Calculated properties

According to GW (G₀W₀@PBE), hexagonal BN ((0001) plane strained biaxially by -1.5%) has a calculated min. direct gap of 5.279 eV. When BN (hexagonal (h-BN), P63/mmc) is measured, the smallest direct gap is 6.45 eV (film, doped, 300 K, photocurrent excitation spectroscopy).
At the PBEsol level, monoclinic C1 N1 Nb1 Ta1 in Pm, No. 6 ((001) plane strained biaxially by +2%) shows an a of 5.253 Å, a lattice parameter b of 2.909 Å, a c lattice constant of 5.901 Å, a theoretical density of 11.04 g/cc, an average nearest-neighbor distance of 2.245 Å and a shortest Nb–neighbor distance in the first coordination shell of 2.254 Å.
According to PBEsol, tetragonal Ce2 S1 Te1 in P4/mmm, No. 123 ((100) plane strained biaxially by +1%) has a mean Fermi velocity ⟨v_F⟩ of 0.978 10⁵ m/s, a maximum local spin moment of 0.719 μB, a strain energy E_s of 2.237 meV per atom and a mean in-plane stress σ_∥ (positive = tensile) of 1.257 GPa.
At the r2SCANh level, K6NI3 in Fm-3m shows a calculated VBM–CBM gap of 0.63 eV.